Computed values

W$_3$SSe$_5$ in Cm, no. 8 was studied in r2SCAN+D3(BJ), where its average volume per atom equals 20.2 Å³ per atom.
Zr$_3$Pd$_3$Al$_2$Ga in Amm2, no. 38 (Amm2 ordered phase, 50% dissimilar pairs) was studied in r²SCAN, where its average volume per atom equals 17.6 Å³ per atom.
Measurements on CaAl2 (Fd-3m) find a volume of 21.49 Å³/atom (diffraction). Within LAK, CaAl$_2$ in R$\bar{3}$m, no. 166 is found to have an average volume per atom of 24.3 Å³ per atom.
Ta$_5$Nb$_4$ in I4/mmm, no. 139 was studied in GGA-PBEsol, where its average volume per atom equals 17.6 Å³ per atom.
Within GGA-PBEsol, BeMnO$_2$ in I$\bar{4}$2d, no. 122 (remark: not the ground state) is found to have an average volume per atom of 9.5 Å³ per atom.
Within GGA-PBEsol, FeCoNi$_6$ in P4/mmm, no. 123 is found to have an average volume per atom of 10.5 Å³ per atom.
Within r²SCAN, Pd$_6$CuAuIn$_2$ in P$\bar{1}$, no. 2 (-0.8% isotropic strain within the (001) plane) is found to have an average volume per atom of 15.6 Å³ per atom.
Within LDA, CsAlAsH in P3m1, no. 156 (+1.6% isotropic strain within the (0001) plane) is found to have an average volume per atom of 23.7 Å³ per atom.